Computed values

## La2O3 (space group P6/mmm), initially P-62m
MACE-MPA-0 (machine-learned potential) results
E_f: -3.4 eV/atom
observed: La2O3 (trigonal, P-3m1): formation enthalpy = -1793 kJ/mol

## Sn2K2CS (space group P3m1)
PET-MAD-S 1.6 (machine-learned potential) results
modulus of rigidity (Hill average): 18.35 GPa
Hill Young's modulus EH: 46.46 GPa
c11: 80.30 GPa
c12: 17.20 GPa
c13: 11.06 GPa
c33: 62.05 GPa

## PdPtGeSi (space group Pmc2_1)
DFT-PBEsol results
V/N: 15 Å³/atom

## MnCoFe2 (space group P4/mmm)
DFT (LDA) results
net magnetic moment μ: 1.7 Bohr magnetons per atom

## Tl2ClI, two-dimensional (2D) nanosheet
HSE06@PBE results
theoretical electronic band gap: 2.8 eV

## T-La2CuO4 (space group I4/mmm), +3% biaxial strain in the (001) plane
SevenNet-0 (machine-learned potential) results
E_strain: 15.89 meV per atom
average in-plane normal stress (+ tensile, − compressive): 5.665 GPa

## SiC (space group P6_3/mmc)
MACE-MPA-0 (machine-learned potential) results
V/N: 9 Å³/atom
observed: SiC (24-layer polytype, R3m): volume = 10.37 Å³/atom (diffraction)

## MoNb2Ge2Si4 (space group Cm)
PET-OMAD-S (machine-learned potential) results
min. optical phonon freq. at Γ (imag. as negative): 137.4 cm⁻¹

## Hf5W3Si6Ge2 (space group Pmm2), ε_[010] = -1.2%, uniaxial
DFT-PBEsol results
electronic density of states near the Fermi level (within about 0.4 eV): 0.459 states/eV per atom
E_strain: 0.731 meV per atom
uniaxial stress (+ tensile, − compressive): -1.134 GPa

## AlSb (space group F-43m)
DFT-PBEsol results
energy relative to wurtzite: -5.58 meV per atom

## rock-salt LiCl, +4.5% (110) biaxial strain
DFT-PBEsol results
E_strain: 13.45 meV per atom
average in-plane normal stress (+ tensile, − compressive): 2.935 GPa

## InS (space group P6_3/mmc), fixed InSe cell
PET-OMAD-S+D3(BJ) (machine-learned potential) results
c44: 8.05 GPa
ν (Hill average): 0.155

## rock-salt TiN (space group Fm-3m), +1.5% biaxial strain in the (001) plane, other dimensions held
PET-OMat-S (machine-learned potential) results
min. optical phonon freq. at Γ (imag. as negative): 445.7 cm⁻¹

## Sn2NiAg5 (space group Pm), -0.5% (100) biaxial strain
DFT-PBE results
electronic density of states near the Fermi level (within about 0.2 eV): 0.401 states/eV per atom

## PbAl2HfO6 (space group I-42m)
DFT-r2SCAN results
theoretical lowest direct band-gap energy E_dir: 3.660 eV

## Mo2W3 (space group Fmmm), (001) in-plane biaxial strain of -3%, no out-of-plane cell relaxation
EAM (force field) results
E_strain: 66.45 meV per atom
average in-plane normal stress (+ tensile, − compressive): -24.10 GPa

## hcp Pt
DFT-PBEsol results
density ρ: 21.43 g/cm3
average nearest-neighbor distance: 2.727 Å
length of lattice vector a: 2.727 Å
unit-cell parameter c: 4.693 Å
⟨d⟩ from the Pt site to its 12 NNs: 2.777 Å
observed: Pt (cubic, Fm-3m): density = 21450 kg/m³ (293 K)

## BiKF4 (space group R-3m)
DFT (LDA) results
E_f: -2.9 eV/atom

## KScSn2O6 (space group Amm2)
DFT-r2SCAN results
mh* (harmonic average over directions): 1.581 m₀

## Mn3LaSr2O7 (space group Pmmm)
PBE+U results
V/N: 14 Å³/atom

## Sn3GeSi2N8 (space group Pm), at 6 GPa
DFT-PBEsol results
remark: doubtful
mh* (harmonic average over directions): 1.496 m₀

## ZrMoN2 (space group R-3m)
MACE-MPA-0 (machine-learned potential) results
c44: 125.5 GPa

## LiNaS2 (space group P6_3/mmc), ε_[1-100] = -0.8%, uniaxial
DFT-PBE results
mh* (harmonic average over directions): 0.727 m₀

## Sn2Co4Sm3As2 (space group Immm)
DFT-PBE results
V/N: 19 Å³/atom